compound; symmetry; case; method; remark; result; experiment
Rb(ClO4)Ne; Cmcm; -; DFT (r2SCAN); -; net magnetization 0.00 Bohr magnetons per atom; -
mercury cobalt oxide Hg₂Co₃O₇; Cm, monoclinic; -; DFT (r2SCAN); -; net magnetization 0.08 Bohr magnetons per atom; -
CuC₄N₃; C2/c, monoclinic; -; r²SCAN, of the electrons alone, at long wavelengths; -; "index of refraction (n) 1.956; optical birefringence 0.571"; -
SbSeBr; Pnma, orthorhombic; -; r²SCAN+D4; -; "calculated density 5.29 g cm⁻³; energy relative to competing phases -34 meV per atom"; density = 5.57 g/cm³ (298 K, X-ray)
yttrium magnesium fluoride Y₂MgF₈; C2/m, monoclinic; -; DFT (r2SCAN); -; net magnetization 0.00 Bohr magnetons per atom; -
Li-Pr-Pt-Sn compound LiPrPtSn; P6₃mc, hexagonal; -; DFT (r2SCAN); -; volume per atom 21.7 A^3/atom; -
potassium manganese chromium oxide KMn₂Cr₂O₈; Cm, monoclinic; -; DFT (r2SCAN); -; volume per atom 10.6 A^3/atom; -
Na-Mn-Bi compound NaMnBi; P4/nmm, tetragonal; -; DFT (r2SCAN); -; volume per atom 26.3 A^3/atom; -
zirconium iron phosphide ZrFeP; Pnma, orthorhombic; spin polarisation off; DFT (r2SCAN); -; volume per atom 13.8 A^3/atom; -
Ga₂CaTe₂Br₂; P3m1, trigonal; spin polarisation off; r²SCAN+rVV10; -; E_form -1.21 eV atom⁻¹; -
AlCuGe₂As₄; I4̄2m, tetragonal; -; DFT (r2SCAN); -; net magnetization 0.00 Bohr magnetons per atom; -
strontium manganese antimonide SrMn₂Sb₂; I4₁md, tetragonal; -; a study of an altermagnet's splitting in HSE06 (with r²SCAN's k-mesh correction); from a coarse k-mesh; average altermagnetic splitting ⟨ΔE⟩ from HSE06 0.083 eV; -
nickel niobium nitride NiNb₂N₂; I4/mmm, tetragonal; -; DFT (r2SCAN); -; E_form -0.91 eV atom⁻¹; -
HfTaFe3Co; R3m; -; DFT (r2SCAN); -; "maximum on-site magnetic moment 2.43 Bohr magnetons; saturation magnetization 0.98 T; modulus of the electron spin polarization P(EF) 22 %; min(E_non-FM) − EFM 28.4 meV per magnetic atom"; -
sodium scandium tungsten oxide NaScW₂O₈; C2/c, monoclinic; -; DFT (r2SCAN); -; net magnetization 0.00 Bohr magnetons per atom; -
MnSbF8; Cmcm; -; r²SCAN+U+rVV10; -; computed direct gap Eg^dir 1.49 eV; -
VReBr6; P42/m; -; r²SCAN+U+rVV10; -; "calculated density 4.95 g cm⁻³; energy relative to competing phases 42 meV per atom"; -
Tl5YS4; P2/m; -; r²SCAN+rVV10; -; net magnetization 0.00 Bohr magnetons per atom; -
potassium silver tantalum sulfide K₂AgTaS₄; Fddd, orthorhombic; -; r²SCAN+rVV10; -; E_form -1.18 eV atom⁻¹; -
La-Bi compound LaBi₂; Pnma, orthorhombic; -; r²SCAN+rVV10; -; net magnetization 0.00 Bohr magnetons per atom; -
Ni-Be compound NiBe₃; Fm3̄m, cubic; -; DFT (r2SCAN); -; volume per atom 8.3 A^3/atom; -
FeSbO₃; P4mm, tetragonal; -; PBE+U; -; volume per atom 13.4 A^3/atom; -
barium magnesium bromide BaMg₂Br₆; P3̄1m, trigonal; -; DD-r²SCANH with spin-orbit coupling; -; excess of the smallest direct bandgap over the fundamental bandgap at the DD-r2SCANH level 0.00 eV; -
Hf-Co-Zn compound HfCo₂Zn; Fm3̄m, cubic; -; DFT (r2SCAN); -; "G 74 GPa; E 189 GPa"; -
beryllium chromium fluoride Be₂CrF₆; I4/m, tetragonal; -; r²SCAN+U; -; net magnetization 0.00 Bohr magnetons per atom; -
YbOCl; P4/nmm, tetragonal; -; r²SCAN+rVV10; the magnetic order is undecided; net magnetization 0.00 Bohr magnetons per atom; YbOCl (layered trigonal R-3m): saturation moment per atom = 0.5667 μB (single crystal, in a saturating field, in the basal plane, 1.8 K, vibrating sample magnetometry)
ThOsIrSi2; P4/nmm; -; DFT (r2SCAN); -; bulk modulus 205 GPa; -
Mn3AsTe2; R-3m; transition: Curie; r²SCAN linear response, Monte Carlo; -; Curie temperature from linear response 487 K; -
cesium magnesium arsenide CsMgAs; P6₃/mmc, hexagonal; -; hybrid DFT (HSE06); -; computed band-gap energy 1.34 eV; -
manganese platinum carbide Mn₃PtC; P4/mmm, tetragonal; -; DFT (r2SCAN); -; volume per atom 12.7 A^3/atom; -
Ir-Hg compound IrHg; P4/mmm, tetragonal; -; DFT (r2SCAN); -; net magnetization 0.17 Bohr magnetons per atom; -
potassium chromium selenide K₂CrSe₂; Immm, orthorhombic; element: Cr; r²SCAN+U+V (U and V by linear response); -; maximum local magnetic moment (r2SCAN+U+V) 3.69 Bohr magnetons; -